YbTe (space group Fm-3m), (001) surface, 15.6 Å film by r²SCAN (remark: 4f levels left out) => electron affinity 2.93 eV
AgPS3(110) slab (space group C2/m), film thickness 5.7 Å by PBE+D3 => calculated E_gap 1.57 eV
ZrHfAl4C5 (space group Cm), Si replacing Al (site 2 of 4), 1/12 substitution by RPBE (remark: doubtful: it includes the strain energy of another functional's geometry) => energy of substitution -0.91 eV
cesium tellurium chloride (space group Fm-3m) by PET-MAD-S 1.6 (machine-learned potential) => V/N 32.6 Å³/atom [expt.: volume 31.65 Å³/atom (diffraction)]
ordered Hf0.75Zr0.25O2 (space group I-42m) by SevenNet-0 (machine-learned potential) => V/N 11.4 Å³/atom
cubic gallium phosphide(110) slab, film thickness 15.6 Å by PBE => surface formation energy 0.75 J m⁻² [expt.: surface energy 1.9 J/m² (zinc-blende, (110) face)]
orthorhombic perovskite strontium hafnate (space group Pnma), neutral vacant Hf site, calculated in a cell of 40 atoms by PBEsol => total spin moment m_s of the cell 4 Bohr magnetons, highest spin moment of any atom 0.427 Bohr magnetons
Si2CGe (space group P3m1), neutral vacant Ge site, calculated in a cell of 36 atoms by r²SCAN+D3(BJ) => N(E) within ~0.4 eV of E_F 0.129 states/eV per atom
ordered MgS0.25Se0.75 (space group R3m), Sb replacing Se (site 1 of 3), 1/12 substitution by MS2 (remark: doubtful: it includes the strain energy of another functional's geometry) => energy of substitution 3.71 eV
InBiSb2Te6 (space group Cm), nanosheet, number of layers: 1 by LDA => calculated E_gap 0.35 eV
B1 magnesium oxide by PBE => calculated E_gap 4.51 eV [expt.: band gap 7.8 eV]
Sn4Ni3 (space group C2/m) by PET-OMat-S (machine-learned potential) => V/N 18.2 Å³/atom [expt.: volume 17.86 Å³/atom (diffraction)]
silver thiophosphate(100) slab (space group Pmn21), film thickness 11.3 Å by MACE-MPA-0 (machine-learned potential) => surface formation energy 0.24 J m⁻²
GaAlWO6 (space group P-421m), (100) surface, 6.9 Å film by PBEsol => ionization potential 7.64 eV
RuIr2Si6 (space group I4/mmm) by rVV10 (remark: doubtful: it includes the strain energy of another functional's geometry) => ΔE_f -0.26 eV per atom
MoOS (space group P4/nmm), nanosheet, 2L by PBE+D3(BJ) => average nearest-neighbour interatomic distance 2.250 Å, out-of-plane distance between the outermost atoms 12.94 Å, mean interlayer d-spacing 7.842 Å
orthorhombic SZO(001) slab (space group Pnma), film thickness 11.7 Å by rigid-ion Morse (force field) => surface formation energy 1.86 J m⁻²
GeSc4Te7 (space group P-3m1), neutral vacant Sc site (site 2 of 2), calculated in a cell of 36 atoms by PBE => average outward relaxation of the first-neighbor shell around the defect 0.449 Å, maximum host-atom displacement 0.897 Å
ordered Sc0.5Al0.5N, (110) slab, ~8 Å thick ({100} of the parent cubic lattice), outermost Sc replaced by Ga by LDA => electron affinity 3.99 eV
CaLiN (space group Pnma) by HSE06@PBE => calculated direct band gap 2.451 eV
NiCoAsSb(11-20) slab (space group P3m1), film thickness 7.4 Å by PBE => WF 4.67 eV
SnGe5C6 (space group Cm) by GFN1-xTB (tight binding) => m_h* (harmonic average over directions) 0.481 m0
NbVC2(11-20) slab (space group P-6m2), film thickness 5.9 Å by PBEsol => surface formation energy 2.66 J m⁻²
CdGeFe4O8 (space group F-43m) by PBE => V/N 11.6 Å³/atom
SiC3 (space group Cm) by PBEsol => V/N 8.4 Å³/atom
CuNi2 (space group I4/mmm) by EAM (force field) => V/N 11.3 Å³/atom
MoTeSe, nanosheet by LDA => m_e* 0.58 m0
TiAl (space group C2/m) by PBEsol => ΔE_f -0.36 eV per atom [expt.: TiAl (P4/mmm): formation enthalpy -72.7 kJ/mol]
stishovite (silica) (space group P42/mnm), (001) surface plane, film thickness 6.7 Å by RPBE => ionization potential 6.68 eV [expt.: SiO2 (amorphous): ionisation energy 9.4 eV]
In2NP, (100) film, about 8 Å thick (on the ordered crystal's own axes), with Sb for the outermost P by HSEsol => calculated direct band gap 1.683 eV
SnGe3 (space group P63mc), neutral Ge-on-Sn antisite, 32-atom cell by PBE => average outward relaxation of the first-neighbor shell around the defect -0.112 Å, maximum host-atom displacement 0.125 Å
Al2In3ScN6 (space group P3m1) by PBE => a 3.415 Å, unit-cell parameter c 16.61 Å